{"compound": "O3SiZn", "space_group": "#44", "system": "biaxial ε∥ = +2%, (010) plane", "method": "PBEsol", "hole mass (harmonic mean over directions) [m_e]": 0.955, "mean in-plane stress, positive in tension [GPa]": 9.705}
{"compound": "GaInS3", "space_group": "#155", "method": "MACE-MPA-0 (machine-learned potential)", "elastic constant C44 [GPa]": 14.41, "Poisson's ratio (Hill average)": 0.378, "longitudinal speed of sound in a polycrystal [km/s]": 4.900, "transverse speed of sound in a polycrystal [km/s]": 2.170, "elastic Debye temperature [K]": 265.6}
{"compound": "InN2Sc", "space_group": "#164", "method": "PBE", "remark": "without LO-TO splitting", "top optical phonon [cm⁻¹]": 607}
{"compound": "Ba2MnMoO6", "space_group": "Fm-3m", "system": "at 4 GPa", "method": "PBE", "volume [Å³ per atom]": 13.2, "experimental value": "Ba2MnMoO6 (Fm-3m) at ambient pressure: volume 13.62 Å³/atom (diffraction)"}